First-principles data

WC gives trigonal Bi2CN2O2 [#164] a minimum optical phonon frequency ω_min at the Γ point (imaginary modes negative) of 63.36 cm^-1.

PBEsol+DMFT gives Sc3Fe2Au [P4/mmm] a largest long-lived d-shell local moment in the paramagnetic state of 0.324 μ_B, a max. d-shell μ_inst of 1.695 μ_B and a quasi-particle mass in units of the bare band mass of 1.345.

DSH gives orthorhombic iron disilicide (-2% biaxial strain in the (010) plane) a theoretical band gap of 1.53 eV. As measured, unstrained FeSi2 (Cmce) has a band gap of 0.88 eV (thermal gap extrapolated to 0 K, intrinsic resistivity).

r²SCAN gives orthorhombic VRuNiPt [#47] an average DOS within approximately ±0.2 eV of the Fermi level of 0.943 states/eV per atom and an average vF of 2.772 10⁵ m/s.

PET-OMat-S (machine-learned potential) gives tetragonal SrCaCd2O4 [#139] an atomic volume of 15.6 A^3/atom.

mTASK gives tetragonal B2Al4P3Sb3 [#115] (remark: doubtful: the gap is so narrow that the bands may be inverted) a CBM effective mass of 0.25 m_0.

HSE06+D3 predicts that monoclinic LiSbO2 [#11] has an atomic volume of 14.3 A^3/atom.

N12 gives trigonal CoNi3Pd2 [#156] a net spin moment of 0.64 μB per atom.

HSE06 gives hexagonal RhCo5 [#189] a net spin moment of 1.76 μB per atom.

r²SCAN gives orthorhombic CsRbBi3 [#69] a heat of formation of -0.41 eV atom⁻¹.

HSE06 predicts that rhombohedral NaSbTe2 [#160] has a theoretical band gap of 0.88 eV. When NaSbTe2 (alloy, Fm-3m) is measured, the band gap is 0.47 eV.

r²SCAN gives trigonal Ga4NAs3 [#156] a mass per unit volume of 5.419 g cm⁻³, a mean nearest-neighbour (NN) spacing of 2.263 Å, a lattice parameter a of 3.822 Å, a unit-cell edge length c of 12.54 Å and a mean bond length between the As site and its 4 nearest neighbours of 2.405 Å.

r2SCAN+rVV10 predicts that tetragonal plumbous oxide [#129] has a second-order elastic constant C44 of 6.79 GPa and an isotropic Poisson ratio (VRH) of 0.282.

r²SCAN predicts that tetragonal perovskite barium titanium oxide has a theoretical minimum direct energy gap of 2.644 eV. Experiment gives it a smallest direct gap of 3.05 eV (298 K, optical absorption).

PBEsol gives Co7RhNi2 [P3m1] an average DOS within approximately ±0.2 eV of the Fermi level of 1.017 states/eV per atom, a DOS spin polarization near EF of -45.13 % and a maximum atom-resolved spin moment of 1.692 μ_B.

vdW-DF predicts that orthorhombic Ru4CoNi3 [#44] (at 20 GPa) has a net spin moment of 0.11 μB per atom.

PBEsol gives monoclinic PtAuIn3 [#10] an average DOS within approximately ±0.2 eV of the Fermi level of 0.287 states/eV per atom.

r²SCAN predicts that rhombohedral La3Zr3Pd8 [#146] (on the lattice of La3Y3Pd8) has an average DOS within approximately ±0.4 eV of the Fermi level of 0.661 states/eV per atom.

HSE06 predicts that La2Zr2O7 [Fd-3m] (+1.2% biaxial strain in the (111) plane) (remark: doubtful) has a directional harmonic mean hole mass ⟨1/mh*⟩⁻¹ of 0.798 m_0.

HSE06 gives trigonal La3Sb2Te [#164] a bulk modulus B of 56 GPa.

optB88-vdW predicts that tetragonal W3S2 [#139] has a heat of formation of -0.15 eV atom⁻¹.

PBEsol gives hexagonal Cr4SiN3 [#194] (remark: not the ground state; doubtful) an atomic volume of 9.5 A^3/atom.

HSEsol predicts that PuIn2 [Cmmm] (+2.25% biaxial strain in the (100) plane, other dimensions held) (remark: not the ground state) has an average DOS within approximately ±0.4 eV of the Fermi level of 0.443 states/eV per atom.

HSE06 gives tetragonal SrCu2O2 [#141] (+2% biaxial strain in the (100) plane, other dimensions held) a mean nearest-neighbour (NN) spacing of 1.990 Å, a minimum first-shell distance around O of 1.856 Å and a distance from O to its farthest first-shell neighbor of 1.862 Å.

SOGGA predicts that orthorhombic Hf2Rh2Zn [#71] has a reflectance at 589 nm of 48.05 %, an optical constant n at 589 nm of 2.924, an extinction coefficient k at 589 nm of 2.667, an optical constant n at 193 nm of 1.593 and an extinction coefficient k at 193 nm of 2.465.

vdW-DF-cx predicts that hexagonal delafossite YCuO2 (-3% biaxial strain in the (0001) plane) (remark: doubtful) has a directional harmonic mean hole mass ⟨1/mh*⟩⁻¹ of 6.719 m_0.

LDA (VWN) predicts that cubic MgMnCoPt [#216] has an average DOS within approximately ±0.2 eV of the Fermi level of 0.690 states/eV per atom, an average vF of 2.264 10⁵ m/s, a DOS spin polarization near EF of 6.22 % and a maximum atom-resolved spin moment of 3.204 μ_B.

PBEsol predicts that tetragonal hafnium germanate [#119] has a second-order elastic constant C33 of 261.4 GPa, a second-order elastic constant C44 of 44.91 GPa, an isotropic Poisson ratio (VRH) of 0.354, a polycrystalline longitudinal elastic wave velocity vl of 6.110 km s⁻¹, a polycrystalline transverse sound velocity of 2.903 km s⁻¹ and a ΘD (elastic) of 421.2 K.

r²SCAN predicts that cubic HfNb3Co8Ru4 [#221] has a net spin moment of 1.25 μB per atom.

DD-r2SCANH gives KLiNb2O6 [R3] a theoretical band gap of 6.91 eV.

HSE06 predicts that tetragonal VTiTaO6 [#102] has a maximum atom-resolved spin moment of 1.829 μ_B.

WC predicts that cubic GeHf5N8 [#216] has an atomic volume of 12.6 A^3/atom.